DFT results

According to DFT (PBE), wurtzite CdTe has a formation energy of -0.39 eV/atom. In experiments on CdTe (F-43m), the formation enthalpy is -92.5 kJ/mol (single crystal, 298 K). According to DFT (PBE), cubic CsW2N6 in Fd-3m has a formation energy of 0.55 eV/atom. At the DFT (PBEsol) level, Rb2CuSbCl6 in P-3m1 shows a calculated band gap Eg of 1.83 eV. At the DFT (PBEsol) level, orthorhombic Zr2SiGe in Pmn21 (-1% biaxial strain in the (001) plane) shows a largest Zr–ligand distance in the first coordination shell of 2.974 Å and a relative change in the (001) interplanar spacing of 0.535 %. According to DFT (PBE), orthorhombic BaZrInSi2 in Cmmm has a formation energy of -0.30 eV/atom. At the DFT (PBEsol) level, cubic Mg3CuO4 in Pm-3m (on the lattice of Mg3CdO4) shows a calculated band gap Eg of 0.00 eV. At the PBEsol+D3(BJ) level, rhombohedral PbCdSe2 in R3m (remark: doubtful: it includes the strain energy of another functional's geometry) shows a formation energy of -0.29 eV/atom. According to DFT-LDA, tetragonal ScTiAl2O6 in I-42m (at 5 GPa) has a cell length a of 4.969 Å, a c of 7.099 Å, a density of 4.600 g/cc, a mean nearest-neighbour distance of 1.876 Å and a mean distance d_avg of the 8 nearest atoms from the Ti site of 2.285 Å. At the GFN1-xTB (tight binding) level, zincblende SnGe (+1% uniaxial strain along [111]) shows an E_strained − E_unstrained of 0.597 meV/atom and a uniaxial normal stress (compression negative) of 0.697 GPa. According to DFT (PBEsol), half-Heusler LiMgBi in F-43m has a frequency of the lowest Γ-point optical mode (negative values denote imaginary frequencies) of 200.5 cm⁻¹. At the r2SCAN+rVV10 level, CoFe in R-3m shows a density of states within about 0.2 eV of the Fermi energy of 0.745 states/eV per atom, an average vF of 3.602 10⁵ m/s, a spin polarization ratio near the Fermi energy of -66.91 % and a highest spin magnetic moment among all atomic sites of 2.731 Bohr magnetons. Experimentally, CoFe (CuZn type, Pm-3m) has an ordered moment of 3 μB (for Fe, ordered state). According to r2SCAN+rVV10, NbMoCo6 in P-6m2 (-3.6% uniaxial strain along [11-20]) has a density of states within about 0.2 eV of the Fermi energy of 0.527 states/eV per atom, a spin polarization ratio near the Fermi energy of -23.92 % and a highest spin magnetic moment among all atomic sites of 0.913 Bohr magnetons. At the DFT (PBEsol) level, rhombohedral CdZnSe2 in R3m (+2% biaxial strain in the (0001) plane) shows a volume of 25.8 Å³ per atom. According to DFT (PBEsol), TaWMo2N4 in P3m1 (+1% uniaxial strain along [0001]) has a volume of 10.1 Å³ per atom. According to PW91, VSe in P63/mmc has a density of states within about 0.2 eV of the Fermi energy of 1.030 states/eV per atom, an average vF of 2.411 10⁵ m/s, a spin polarization ratio near the Fermi energy of 40.03 % and a highest spin magnetic moment among all atomic sites of 1.754 Bohr magnetons. At the rSCAN level, rhombohedral PtCu4 in R-3m (+1.5% biaxial strain in the (0001) plane) shows a density of states within about 0.2 eV of the Fermi energy of 0.331 states/eV per atom. According to DFT (PBEsol), rhombohedral SrZr3O6 in R32 (on the lattice of SrTi3O6) has a mean nearest-neighbour distance of 2.015 Å and an average distance from the Zr site to its first coordination shell of 1.997 Å. According to DFT (PBEsol), Ca2Ir2O5 in Pbam has a Debye temperature from elastic constants of 405.7 K. According to SevenNet-0 (machine-learned potential), rhombohedral TiMoN in R3m (remark: without LO-TO splitting) has a top zone-centre optical mode of 628 cm⁻¹. At the PBE+U level, RbMnAs3O9 in P-6c2 shows a formation energy of -1.84 eV/atom. At the HSE06 hybrid DFT level, hexagonal diamond Si in P63/mmc shows a calculated smallest direct gap of 1.850 eV. Measurements on Si (Fd-3m) find a smallest direct gap of 3.37 eV (0 K, at Gamma point). At the HSE03 level, CuAu-ordered CuInS2 in P-4m2 (-1% uniaxial strain along [100]) shows a calculated smallest direct gap of 0.973 eV. Experiment gives unstrained CuInS2 (chalcopyrite, I-42d) a band gap of 1.5 eV. At the DFT (PBE) level, B2 AuY in Pm-3m shows a K0 of 85 GPa. At the PET-MAD-S 1.6 (machine-learned potential) level, AuCuSnBi in P3m1 shows a GH of 25.94 GPa, an E_VRH of 70.40 GPa, an elastic modulus C11 of 116.8 GPa, an elastic modulus C12 of 69.04 GPa, an elastic modulus C13 of 59.27 GPa and an elastic modulus C33 of 129.7 GPa. At the DFT (PBE) level, trigonal ZnS in P3m1 (-2.4% biaxial strain in the (0001) plane) shows a cell length a of 3.758 Å, a c of 51.06 Å, a density of 4.146 g/cc, a mean nearest-neighbour distance of 2.328 Å, a shortest S–X distance (X in the first shell) of 2.327 Å and a largest S–ligand distance in the first coordination shell of 2.352 Å. In experiments on unstrained ZnS (α (hexagonal), P63mc), the density is 4.09 g/cm³ (theoretical density). At the DFT (PBEsol) level, orthorhombic Ga2AlAs3 in Imm2 (+0.8% uniaxial strain along [010]) shows an orientationally averaged effective hole mass (harmonic average) of 0.094 m₀. According to PET-MAD-S 1.6 (machine-learned potential), orthorhombic Ti2SiGe in Pmma (+1.5% biaxial strain in the (100) plane) (remark: doubtful: it relaxed to a cell whose proportions differ from the given one's by over 8%) has an E_strained − E_unstrained of 1.026 meV/atom and an average of the two in-plane principal stresses (tension taken as positive) of 0.669 GPa. According to DFT (PBEsol), ZnGeN2 in P21/c has a volume of 11.9 Å³ per atom. Measurements on ZnGeN2 (Pna21) find a volume of 11.40 Å³/atom (diffraction). According to DFT (PBE), SnGeTe4 in Cmc21 has a formation energy of -0.06 eV/atom. At the BLYP level, orthorhombic WTiSi2 in Pmc21 (remark: doubtful: it includes the strain energy of another functional's geometry) shows a formation energy of -0.09 eV/atom. At the DFT-LDA level, trigonal Bi2AsS3 in P-3m1 (at 1 GPa) shows a volume of 21.5 Å³ per atom. According to PBE+D3, cubic Si3C5 in P-43m (-2.25% biaxial strain in the (001) plane) has a frequency of the lowest Γ-point optical mode (negative values denote imaginary frequencies) of 387.2 cm⁻¹.